DFT results

When ZnPbBiSb [Cc, #9] is calculated with PET-MAD-S 1.6 (machine-learned potential), the bulk modulus is 40 GPa. We ran PBEsol on NbMoSi [Ima2] and found that its longitudinal speed of sound in a polycrystal is 6.941 km/s, its transverse speed of sound in a polycrystal is 3.832 km/s and its elastic Debye temperature is 514.5 K. When CaGaAlS4 [Cmcm] is calculated with PBEsol (remark: without LO-TO splitting), the top optical phonon is 460 cm-1. We ran PET-OMat-S (machine-learned potential) on ZrMnCoGe [F-43m] and found that its energy of formation is -0.30 eV/atom. We ran HSE06 on CsLi2BiBr6 [R-3, #148] and found that its computed band gap is 4.24 eV. When LiScSTe [Cc, #9] is calculated with r2SCAN, the lowest optical phonon at the zone centre (negative if imaginary) is 59.70 cm⁻¹, the mean electronic relative permittivity is 5.099 and the long-wavelength refractive index (mean over directions) is 2.258. We ran HSEsol on AuLi2Zn [F-43m] and found that its volume is 14.5 Å³/atom. When boron monoselenide [Fmm2, #42] is calculated with DD-RSH-CAM, the computed band gap is 3.17 eV. We ran HSE06+D3 on gold(III) bromide [P-1, #2] and found that its longest distance from Au to its first shell of neighbours is 2.486 Å. When NiAu3Al8 [Pm-3m] is calculated with HSE06, the volume is 17.3 Å³/atom. When ordered PbSe0.8Te0.2 [R-3m, #166] is calculated with LAK (remark: doubtful), the mean electron mass is 0.18 m_e. We ran HSE06 on Al2C [P6_3/mmc, #194] and found that its computed band gap is 0.39 eV. We ran LDA on Al2B5N6P [R3m, #160] ((0001) biaxial strain, ε∥ = +3%, ε⊥ = 0) (remark: doubtful: the gap is so narrow that the bands may be crossed or inverted) and found that its computed smallest direct gap is 1.466 eV. When Cu2CdGeSSe3 [Cm, #8] (external pressure of 3 GPa) is calculated with PET-MAD-S 1.6 (machine-learned potential), the volume is 21.3 Å³/atom. We ran r2SCAN on MoRh2 [Cmcm, #63] and found that its density of states within about 0.2 eV of the Fermi level is 0.827 states/eV per atom, its Drude plasma energy (mean over directions) is 4.891 eV and its resistivity times mean free path, ρλ (mean over directions) is 8.895 10⁻¹⁶ Ω m². We ran r2SCAN on ordered Ba0.75Sr0.25O [Pm-3m, #221] (shear strain of +1.5% between the [110] and [001] directions) and found that its computed smallest direct gap is 2.502 eV. When La3Sb2Te [P-3m1] is calculated with SevenNet-0 (machine-learned potential), the elastic constant C44 is 34.89 GPa, the Poisson's ratio (Hill average) is 0.318, the longitudinal speed of sound in a polycrystal is 3.639 km/s, the transverse speed of sound in a polycrystal is 1.879 km/s and the elastic Debye temperature is 191.7 K. When Mg4SbPN6 [Cm] is calculated with HSE06 (remark: doubtful: it includes the strain energy of another functional's geometry), the energy of formation is -0.68 eV/atom. We ran HSE06 on Ga6PAs4Sb [P3m1, #156] and found that its computed band gap is 0.40 eV. We ran AM05 on AlB2-type titanium diboride [P6/mmm, #191] and found that its volume is 8.4 Å³/atom. In experiments on it, the volume is 8.55 Å³/atom (diffraction). When Ge7S2Se2Te3 [C2/m, #12] is calculated with PBEsol, the volume is 22.6 Å³/atom. We ran r2SCAN on Rh2Cu3 [R-3m] and found that its energy of formation is 0.21 eV/atom. When CdIn2SiO6 [R-3] is calculated with LDA, the mean electron mass is 0.22 m_e. When ordered ZnTe0.5Se0.5 [Cm, #8] ((001) biaxial strain, ε = +0.8%) is calculated with r2SCAN, the lowest optical phonon at the zone centre (negative if imaginary) is 39.45 cm⁻¹. When HfPt2Se5Te [Cm] is calculated with LDA (remark: doubtful: it includes the strain energy of another functional's geometry), the energy of formation is -0.58 eV/atom. When MoNi2 [Cmcm, #63] is calculated with r2SCAN (remark: without LO-TO splitting), the top optical phonon is 290 cm-1. When ordered Ge0.5Si2.5N4 [F-43m, #216] (external pressure of 6 GPa) is calculated with DD-r2SCANH, the computed band gap is 5.58 eV. We ran r2SCAN on Cs2NaGaBr6 [Fm-3m, #225] (in the Cs2NaInBr6 lattice) and found that its mean distance to the nearest neighbour is 2.894 Å and its mean distance from the Ga site to its 6 nearest neighbours is 2.573 Å. We ran MACE-MPA-0 (machine-learned potential) on CuAgAl2O4 [I-4] and found that its volume is 12.3 Å³/atom. When HgSc4As4Se [R3m, #160] (-3% uniaxial deformation along [11-20]) is calculated with HSE06, the computed smallest direct gap is 1.954 eV, the energy relative to the unstrained cell is 2.740 meV/atom and the uniaxial stress, positive in tension is -1.061 GPa. When RaSrSTe [R3m, #160] is calculated with PET-MAD-S 1.6 (machine-learned potential), the energy of formation is -2.13 eV/atom. When 3R-niobium disulfide (shear strain of +0.75% between the [11-20] and [1-100] directions) is calculated with optB88-vdW, the density of states within about 0.2 eV of the Fermi level is 0.977 states/eV per atom, the mean Fermi velocity is 2.122 10⁵ m/s, the energy relative to the unstrained cell is 0.187 meV/atom and the shear stress is 0.404 GPa.